- NaCuV2O6 (R3): the RPA on the volume (on PBEsol's orbitals) V0 (RPA) 10.70 Å3/atom
- tetragonal Mn2Sb (P4/nmm): r2SCAN μ_0M (r2SCAN) 0.18 T
- Li2ScInBr6 (P-3): r²SCAN+rVV10 mass density 3.89 g/cm^3, energy relative to competing phases 33 meV per atom, cohesive energy Ec 3.49 eV/atom
- Sm3Lu3MoTe2 (Amm2): r2SCAN E_f -0.7 eV/atom
- BaWO3(TeO3) (R3): PBE0 computed E_gap 4.6 eV
- Li2PdF6 (C2/m): r²SCAN+rVV10 magnetic moment per atom 0.0 Bohr magnetons per atom
- Mn3Fe2O2F8 (P21): r²SCAN+U volume per atom 12 Å3/atom
- Nb2GaN (P63/mmc): r2SCAN volume per atom 14 Å3/atom
- LiCrSe2 (P-3m1): PBE maximum local moment m_max 2.84 Bohr magnetons, Js 0.47 T, energy of the lowest non-ferromagnetic order relative to the ferromagnetic state 1 meV per magnetic atom
- Gd2MoO6 (Ccce): r2SCAN volume per atom 13 Å3/atom
- PbSn3Te4 (Pm-3m): r²SCAN+rVV10 magnetic moment per atom 0.0 Bohr magnetons per atom
- PbHgF3 (C2/m): HSE06 computed E_gap 3.4 eV
- Li3SiBO5 (P1): r2SCAN volume per atom 9 Å3/atom
- Mg6Cu16Si7 (Fm-3m): r²SCAN+rVV10 E_f -0.2 eV/atom
- ZrF3 (P63/mcm): r²SCAN+rVV10 mass density 4.30 g/cm^3, energy relative to competing phases 383 meV per atom, cohesive energy Ec 5.61 eV/atom, electronic density of states at the Fermi level N(EF) 0.02 per eV per atom; vs lab value: ZrF3 (phase not stated): density 4.26 g/cm³
- Sr3ZnPtO6 (R-3c): r2SCAN mass density 6.87 g/cm^3, energy relative to competing phases -29 meV per atom, cohesive energy Ec 4.94 eV/atom
- Pd2MnSn (P4/mmm): PBE mass density 9.51 g/cm^3, energy relative to competing phases 115 meV per atom, cohesive energy Ec 3.91 eV/atom, electronic density of states at the Fermi level N(EF) 0.48 per eV per atom
- K3Au3Bi2 (Cmce): r²SCAN+rVV10 volume per atom 33 Å3/atom
- Fe2ReN3 (P-6m2): r2SCAN maximum local moment m_max 3.12 Bohr magnetons, Js 0.00 T, magnitude of the spin polarization at the Fermi level 0.0 %, energy of the lowest non-ferromagnetic order relative to the ferromagnetic state -188.5 meV per magnetic atom
- ordered Cs0.5Rb0.5O (C2221): HSE06 computed smallest direct band-gap energy Eg,dir 3.41 eV
- BaReN2 (I-42d): r2SCAN magnetic moment per atom 0.0 Bohr magnetons per atom
- LiCr2As2 (P-4m2): r2SCAN E_f -0.3 eV/atom
- B2O3-I: r²SCAN0 E_f -2.6 eV/atom; vs lab value: formation enthalpy -1273.5 kJ/mol (hexagonal, 298 K)
- Ge2As4Te3 (P-3m1): r²SCAN+rVV10 volume per atom 26 Å3/atom
- Sr2CuF6 (P21): r2SCAN magnetic moment per atom 0.0 Bohr magnetons per atom
- NaHF2 (Fdd2): PBE bulk elastic modulus 23 GPa
- Li2CoW2O8 (P-1): r2SCAN volume per atom 10 Å3/atom; vs lab value: volume 10.49 Å³/atom (diffraction)
- CaNb2N2 (P63/mmc): r2SCAN E_f -1.1 eV/atom
- PaRhP (P63/mmc): r²SCAN+rVV10 maximum local moment m_max 0.29 Bohr magnetons, Js 0.00 T, magnitude of the spin polarization at the Fermi level 0.0 %, energy of the lowest non-ferromagnetic order relative to the ferromagnetic state -6.3 meV per magnetic atom
- Ti2Si3O10 (Fdd2): r2SCAN volume per atom 12 Å3/atom
- AgCrSnS4 (Imma): r2SCAN mass density 4.69 g/cm^3, energy relative to competing phases -34 meV per atom, cohesive energy Ec 3.73 eV/atom; vs lab value: AgCrSnS4 (spinel, Fd-3m): density 4.752 g/cm³ (X-ray density)
- Cs2Ba3S4 (C2/m): r²SCAN+rVV10 volume per atom 40 Å3/atom